First-principles data

Calculations on WMg3N4 [C2/m] with mBJ yield a computed minimum direct band gap of 3.407 eV.
With DFT (r2SCAN), we obtain for CdAuAgO2 [C2/c] a computed minimum direct band gap of 0.316 eV.
Calculations on BeCd3S2Te2 [Pm] with hybrid DFT (HSE06) yield a computed minimum direct band gap of 1.275 eV and an orientationally averaged effective hole mass (harmonic average) of 0.315 m0.
Calculations on Rb2CaCl2I2 [I4/mmm] with DD-r²SCANH yield a computed minimum direct band gap of 6.721 eV.
Calculations on Zn3Cd2MgTe6 [Cm] (-2.25% (010) biaxial strain, out-of-plane dimension fixed) with hybrid DFT (HSE06) yield a computed minimum direct band gap of 1.973 eV.
With optB88-vdW, we obtain for AsOF [Cc] (under an applied pressure of 4 GPa) a computed minimum direct band gap of 4.126 eV.
With B3PW91, we obtain for GaYBr6 [Fm-3m] a computed minimum direct band gap of 2.288 eV.
With DFT (LDA), we obtain for CIN [Pmmn] a computed minimum direct band gap of 4.149 eV.
Calculations on Ag3AsS4 [Pmn2_1] ([100], [010] shear strain component = +2.25%) with r²SCAN50 yield a computed minimum direct band gap of 4.360 eV.
Experimentally, unstrained GeP (C2/m) has a band gap of 0.9 eV. Calculations on GeP [Cmc21] (on the lattice of SiP) with r²SCAN+D3(BJ) yield a computed minimum direct band gap of 1.490 eV.
With hybrid DFT (HSE06), we obtain for TiCaP2O8 [C2/m] a computed minimum direct band gap of 4.066 eV.
When unstrained Nb2MgO6 (Pbcn) is measured, the optical gap is 4.2 eV (single crystal, 15 K, optical absorption edge). Calculations on Nb2MgO6 [P-31m] (constrained to the MgV2O6 lattice) with GW (G0W0@r²SCAN) yield a computed minimum direct band gap of 4.985 eV.
Calculations on C4H10Cl2N10Zn [C2/c] ((001)-plane biaxial strain: +1.2%) with PBEsol+D3(BJ) yield a computed minimum direct band gap of 4.424 eV.
Calculations on C2ZnN2 [I-42d] with sX-LDA yield a computed minimum direct band gap of 7.174 eV.
With BLYP, we obtain for ScY2La3O9 [P3m1] a computed minimum direct band gap of 3.420 eV.
Calculations on HgCdSSe [P3m1] ((0001)-plane biaxial strain: -1.6%) with DFT (r2SCAN) yield a computed minimum direct band gap of 0.196 eV.